Computed values

formula	symmetry	case	experiment	functional	average volume per atom [Å³ per atom]
tetragonal yttrium dicarbide	I4/mmm	-	volume 13.95 Å³/atom (diffraction)	r2SCAN+rVV10	13.8
LaGdO2	R-3m	-	-	r²SCAN	15.9
Cd3ReO6	P21/c	-	-	r²SCAN	12.4
Zn3Mn9O16	P-4m2	-	-	r²SCAN	10.8
II-Ni4Nb2O9	-	-	volume 10.57 Å³/atom (diffraction)	r2SCAN+U	10.6
Y2AgS	Cmcm	-	-	r²SCAN	23.1
KTlCO3	C2/m	-	-	r2SCAN+rVV10	17.4
sodium trivanadate	P2_1/m	-	volume 14.65 Å³/atom (diffraction)	r²SCAN	13.1
MgSn(SO4)3	R3c	-	-	r2SCANh	13.8
SrLu2Se4	Pnma	-	-	r²SCAN	26.7
SrNiGe	Pnma	-	volume 22.71 Å³/atom (293 K, diffraction)	r²SCAN	22.5
ScIn(PO4)2	C2/m	-	-	HSE06	12.1
Ca3Rh2	I4/mmm	nonmagnetic calculation	-	r²SCAN	23.9
Ca3Cu12CdSn16O48	Fm-3	-	-	HSE06	11.2
Zr3GeO8	I-42m	-	volume 10.91 Å³/atom (diffraction)	HSE06	10.9
Zn2Ga2O5	R3m	-	-	r²SCAN	10.9